Computed values

Ta₂Pd (I4/mcm) by PBEsol -> B_0 229 GPa
Ca₃SnF₂ (Cmcm), +1.6% biaxial strain in the (001) plane by r2SCAN (remark: without LO-TO splitting) -> highest phonon wavenumber at q = 0 (without LO–TO splitting) 407 1/cm
MoPt2 (Immm), -0.5% uniaxial strain along [100] by r2SCAN (remark: without LO-TO splitting) -> highest phonon wavenumber at q = 0 (without LO–TO splitting) 181 1/cm
TaRh₂Ru (P4/mmm), on the lattice of TaRh2Ni by r2SCAN -> (ρλ)_ab 7.509 10⁻¹⁶ Ω m², (ρλ)_c 6.084 10⁻¹⁶ Ω m²
Ca₂PdSi (Amm2) by r2SCAN -> electron-phonon mass enhancement parameter λ 0.526, electron mean free path (EMFP) at 300 K 4.331 nm
AgCu₂Al (P4/mmm) by PBEsol -> lowest optical-branch frequency at the BZ center (negative for an imaginary mode) 90.48 1/cm
CsAuZnTe2 (Cmme) by SevenNet-0 (machine-learned potential) -> ΔE_f -0.63 eV/atom
CsAuCaTe2 (Cmme) by LDA -> ΔE_f -0.97 eV/atom
La₂HfN (Immm) by PBEsol (remark: without LO-TO splitting) -> highest phonon wavenumber at q = 0 (without LO–TO splitting) 483 1/cm
L12 ZrPt₃ by optB88-vdW (remark: without LO-TO splitting) -> highest phonon wavenumber at q = 0 (without LO–TO splitting) 169 1/cm
RbGeH₃ (R3m) by vdW-DF-cx -> calculated minimum direct band gap 1.789 eV
B2 FeAl by PBEsol+SOC -> near-Fermi-level density of states (DOS, window half-width ≈ 0.4 eV) 1.165 states/eV per atom, largest atomic spin magnetic moment 0.723 μ_B, largest absolute orbital contribution to an atom's magnetic moment 0.043 μ_B [observed: ordered moment = 0 μB (for Fe)]